ordered Mg0.4Cd0.6Se0.3S0.1Te0.6 (C2) / DFT (PBEsol) / cell volume per atom 31 Å3/atom
alpha-lithia / HSE06 hybrid DFT / cell volume per atom 8 Å3/atom [experiment: volume = 8.23 Å³/atom (diffraction)]
ordered Zr0.5Ti0.5SSe (P2/m) / HSE06+D3(BJ) / cell volume per atom 21 Å3/atom
Ni6In2C (Fm-3m) / PET-OMat-S (machine-learned potential) / cell volume per atom 12 Å3/atom
Cu3NiO4 (Fmmm) / r2SCAN meta-GGA / cell volume per atom 10 Å3/atom
ordered PdBiTe0.25Se0.75 (R3) / optB88-vdW / cell volume per atom 25 Å3/atom
half-Heusler ErPdBi / MACE-MPA-0 (machine-learned potential) / cell volume per atom 25 Å3/atom
ZrTaSe2Te2 (C2/m) / r2SCAN+D3(BJ) / cell volume per atom 26 Å3/atom